DFT results

Q: What does DFT-PBEsol give for MgAl4SnN6 (Cm)?
A: The calculated band gap is 2.34 eV.

Task: estimate the HSE06+D3(BJ)-ATM result for Cu$_2$CdSnTe$_2$S$_2$ (Fmm2) (+3% biaxial strain in the (001) plane, other dimensions held).
Answer: calculated band gap 0.43 eV

Task: estimate the HSE06@PBE result for Mo$_2$SSe$_3$ (P3m1).
Answer: calculated band gap 1.12 eV

Q: What does r²SCANh give for Pb2HfTiO6 (Pmm2) (+1.6% biaxial strain in the (001) plane, other dimensions held) (remark: doubtful: the step to a band edge, which was taken from another method's bands, may not hold here)?
A: The calculated band gap is 3.48 eV.

Task: estimate the DFT-HSE06 result for elemental silicon.
Answer: calculated band gap 1.21 eV
Experimentally, it has a band gap of 1.17 eV (diamond).

Task: estimate the WC result for 3C-aluminium nitride.
Answer: calculated band gap 3.21 eV
In experiments on it, the band gap is 5.34 eV (zinc blende, indirect).

Task: estimate the HSE03 result for In$_3$AlP$_4$ (P-4m2).
Answer: calculated band gap 1.82 eV
As measured, In3AlP4 (alloy, P63mc) has a band gap of 2.05 eV (nanostructure, 300 K, cathodoluminescence).

Q: What does r²SCAN+SOC give for Hg$_2$ZnTe$_3$ (C2) (+1% uniaxial strain along [100], other dimensions held)?
A: The calculated band gap is 0.83 eV.

Task: estimate the DFT-HSE06 result for ZrPI (P3m1).
Answer: calculated band gap 2.08 eV

Q: What does DFT-PBE give for Pb$_2$SSe (P2$_1$/m) (+1.2% uniaxial strain along [001])?
A: The calculated band gap is 0.39 eV.
Experiment gives unstrained PbS0.5Se0.5 (alloy, Fm-3m) a band gap of 0.33 eV (300 K).

Q: What does GW (G0W0@PBEsol) give for Au$_2$WS$_4$ (P-42m) (-1.5% uniaxial strain along [110])?
A: The calculated band gap is 1.27 eV.

Task: estimate the DFT-PBEsol result for a sheet of HfGe3Se6S2.
Answer: calculated band gap 0.00 eV

Q: What does DFT-PBEsol give for CdZn$_4$S$_3$Se$_2$ (R3m)?
A: The calculated band gap is 1.26 eV.

Q: What does DFT-r2SCAN give for CdGa (Pnma)?
A: The calculated band gap is 0.00 eV.

Q: What does DFT-PBEsol give for cubic Laves phase ZrMn$_2$?
A: The calculated band gap is 0.00 eV.

Task: estimate the DFT (LDA) result for TaW$_3$CN$_3$ (P3m1).
Answer: calculated band gap 0.00 eV